DFT results

| formula | space group | case | theory | calculated E<sub>g</sub> [eV] | experimental value |
|---|---|---|---|---|---|
| ZnBe<sub>4</sub>Se<sub>2</sub>Te<sub>3</sub> | I-4m2 | - | r2SCAN+rVV10+SOC | 1.74 | - |
| intermetallic AlCd | P-3m1 | periodic 4/4 multilayer | HSE12s | 0.00 | - |
| intermetallic Sr<sub>2</sub>Ag<sub>6</sub>AlGa<sub>3</sub> | P-6m2 | - | GGA-PBEsol | 0.00 | - |
| CTe<sub>2</sub> | Pa-3 | at 1.5 GPa | rev-vdW-DF2 | 0.95 | - |
| titanium boride TiB | I4<sub>1</sub>/amd | - | rSCAN | 0.00 | TiB (Pnma): band gap = 0 eV (a metal, no gap) |
| barium silver silicide BaAg<sub>2</sub>Si<sub>2</sub> | I4/mmm | - | optB88-vdW | 0.00 | - |
| Mg4ZnS2Se3 | Imm2 | +0.75% biaxial strain in the (001) plane | HSE | 3.60 | - |
| intermetallic NbFePt<sub>2</sub> | P4/mmm | lattice fixed to that of NbZnPt<sub>2</sub> | r2SCAN+rVV10 | 0.00 | - |
| wurtzite ZnS | P63mc | -3% uniaxial strain along [1-100] | M05-2X | 5.73 | unstrained ZnS (2H, P63mc): band gap = 3.91 eV (2 K, gap at Gamma) |
| InAl<sub>3</sub>As<sub>2</sub>Sb<sub>2</sub> | R3m | under biaxial strain of +3% in the (0001) plane, other dimensions fixed | HSE | 0.88 | - |
| yttrium oxide Y<sub>2</sub>O<sub>3</sub> | Pbcn | - | DD-r2SCANH | 7.11 | Y2O3 (bixbyite, Ia-3): band gap = 5.5 eV |
| barium titanium niobium oxide BaTiNb<sub>2</sub>O<sub>8</sub> | P-3m1 | -1.5% uniaxial deformation along [11-20] | DD-r2SCANH | 5.67 | - |
| ZnCN<sub>2</sub> | R-3m | -2.4% isotropic strain within the (11-20) plane | B3LYP | 3.58 | unstrained ZnCN2 (I-42d): band gap = 4.32 eV (indirect gap) |
| intermetallic MgAu<sub>4</sub>Sn | F-43m | - | AM05 | 0.00 | - |
| In2GaN2As | P3m1 | +1.5% shear strain between [1-100] and [11-20] | rev-vdW-DF2 | 0.00 | - |
| SnNI | P4/nmm | - | rVV10+SOC | 0.00 | - |
| cobalt rhodium silver telluride CoRhAg<sub>2</sub>Te<sub>8</sub> | C2/m | - | HSE | 0.00 | - |
| Ba4Mg3ZnGe4 | I-42m | - | r2SCAN+SOC | 0.00 | - |
| B1 AlN | - | +2.4% isotropic strain within the (001) plane | HSE | 5.46 | unstrained AlN (adamantine, P63mc): band gap = 6.2 eV (300 K) |
| Mg2Cd2HgTe5 | R3m | - | GW (G0W0 from r2SCAN) | 1.41 | - |
| sodium hafnium oxide Na<sub>2</sub>Hf<sub>2</sub>O<sub>5</sub> | C2/m | +1.5% uniaxial deformation along [100] | DD-PBE0 | 6.67 | - |
| barium gold indium germanide BaAuInGe<sub>2</sub> | I-4m2 | - | HSE03 | 0.00 | - |
| HfTa<sub>2</sub>Ge<sub>2</sub>Si<sub>4</sub> | C222 | - | LDA | 0.00 | - |
| LiCaYF6 | P3 | - | HISS | 11.61 | - |